Calculated properties

[MACE-MPA-0 (machine-learned potential)] HfCoNi2Si4 (space group Pm), -1% uniaxial strain along [100]: atomic volume = 13.3 Å³ per atom
[r²SCAN] SrCeO3 (space group P3m1), +2.4% biaxial strain in the (0001) plane: atomic volume = 15.7 Å³ per atom
[PBE] monoclinic GeSi2O6 (space group C2), +1.6% equibiaxial strain in (001): atomic volume = 14.0 Å³ per atom
[CHGNet 0.3.0 (machine-learned potential)] tetragonal WCo3PtNi3 (space group P-4m2), under uniaxial strain of -1% in the [110] direction: atomic volume = 11.9 Å³ per atom
[PBEsol] κ-Co3AlC (space group Pm-3m): atomic volume = 10.1 Å³ per atom
[SevenNet-0 (machine-learned potential)] Ge (space group Ia-3): atomic volume = 21.9 Å³ per atom [observed: Ge (Fd-3m): volume = 22.64 Å³/atom (298 K, diffraction)]
[r²SCAN] cubic BeS (space group Fm-3m): atomic volume = 12.4 Å³ per atom
[rev-vdW-DF2] NbSnS2Se2 (space group P3m1): atomic volume = 22.1 Å³ per atom